Simulation summary

Nb3Au2 (I4/mmm) was studied in LDA, where its calculated energy gap equals 0.00 eV.
Within PBEsol, the (110) surface of α-Sn (Fd-3m) (4.6 Å film, hydrogen-capped) is found to have a calculated direct gap Eg,dir of 1.571 eV. Measurements on bulk Sn (α, Fd-3m) find a band gap of 0.0 eV (300 K).
Within PBEsol, the (001) surface of MoAlB MAB phase (Cmcm) (6.2 Å film) is found to have a γ_surf of 3.05 J/m2.
Within PBE, the (10-10) surface of CdAl (R-3m) (5.1 Å film) (remark: doubtful) is found to have a density of states within about 0.2 eV of the Fermi energy of 0.274 states/eV per atom.
Within PBE+D3(BJ), a 2D form of MoSeTe (#160) (2-layer slab) is found to have an energy of cleavage of 0.65 J/m2.
A sheet of Sc2Te3 (R-3m) (3 layers) was studied in PBE+D2, where its electron affinity equals 4.88 eV.
The (110) surface of Heusler Co₂MnGa (4.0 Å thick) was studied in PBEsol (remark: doubtful), where its magnetization M equals 1.46 μ_B/atom.
The (010) surface of thenardite (sodium sulfate) (7.1 Å thick) was studied in LDA, where its electron affinity equals 2.27 eV.
Within HSE06@PBE, the (010) surface of GeSe₂O₆ (#14) (7.0 Å thick) is found to have a calculated energy gap of 5.01 eV. Experiment gives bulk GeSe2O6 (P21/c) a band gap of 5.27 eV (powder, optical diffuse reflectance).
Within LDA, a Si_Sn× center (next to 3 Ge and 1 Si) in Si₃GeSn₂ (#156) (relative to the pure elements, supercell of 24 atoms) (remark: doubtful: it includes the strain energy of another functional's geometry) is found to have an energy of formation of 0.06 eV.
Within PBEsol, the (100) surface of IrPdGe (#129) (7.7 Å thick) is found to have a work function of 4.95 eV.
The (112̄0) surface of HfMoN₂ (#187) (5.9 Å thick) was studied in PBE, where its work function equals 3.96 eV.
The (112̄0) surface of ordered Cd₀.₅Zn₀.₅O (#160) (6.9 Å thick) was studied in HSE06, where its electron affinity equals 4.42 eV.
Within PET-OMAD-S (machine-learned potential), InAlGa₂As₂Sb₂ (#6) is found to have a cell volume per atom of 27.0 A^3/atom.
Hf₂ZrTiN₄Br₄ (#42) was studied in PBE+D3(BJ), where its average distance from Ti to its 4 nearest neighbors equals 2.020 Å.
W substituting for In (site 3 of 3) in In3GaO6 (R3) (1 in 12) was studied in LDA (remark: doubtful: it includes the strain energy of another functional's geometry), where its substitution energy equals 1.85 eV.